GGA-PBEsol run on Hf2ZrCN2 [P3m1, no. 156] finished: average volume per atom = 11.9 Å3/atom
GAM run on LaCaNi4In2 [P-6m2, no. 187] (remark: doubtful: it relaxed to a cell whose proportions differ from the given one's by over 8%) finished: average volume per atom = 19.8 Å3/atom
MS-B86bl run on MgInCu4 [F-43m, no. 216] finished: average volume per atom = 14.3 Å3/atom
GGA-PBEsol run on LaAlSe2 [Pmn21, no. 31] finished: average volume per atom = 23.4 Å3/atom
r²SCAN run on Li2RuGa3 [R-3m, no. 166] finished: average volume per atom = 16.1 Å3/atom
GFN1-xTB (tight binding) run on 2H-SiGe finished: average volume per atom = 23.2 Å3/atom
revTPSS run on KRhSe2 [R-3m] finished: average volume per atom = 22.9 Å3/atom
r²SCAN run on Zr2ZnAl [I4/mmm, no. 139] finished: average volume per atom = 18.8 Å3/atom
OFR2 run on La2NiSb [Amm2, no. 38] finished: average volume per atom = 26.8 Å3/atom
GGA-PBEsol run on Cd3Zn3SeTe5 [P3m1, no. 156], uniaxially strained by +3% along [0001] finished: average volume per atom = 30.4 Å3/atom
rVV10 run on HfZr2Se3S3 [P1] finished: average volume per atom = 24.6 Å3/atom
r²SCAN+rVV10 run on Sr2AsCl [R-3m, no. 166], biaxial ε∥ = +3%, (0001) plane finished: average volume per atom = 31.4 Å3/atom
r²SCAN run on Y3Co2Ga [P4/mmm, no. 123] finished: average volume per atom = 20.7 Å3/atom
r²SCAN run on Sr2Ta2O7 (strontium pyrotantalate) [Cmcm, no. 63], pressurized to 20 GPa finished: average volume per atom = 12.2 Å3/atom; vs experiment: Sr2Ta2O7 (Cmc21) at ambient pressure: volume 13.84 Å³/atom (diffraction)
GGA-PBEsol run on GeSiO4 [Cmmm, no. 65], biaxial ε∥ = +2%, (001) plane finished: average volume per atom = 8.9 Å3/atom
optB88-vdW run on RbIF6 [R-3m, no. 166] finished: average volume per atom = 17.3 Å3/atom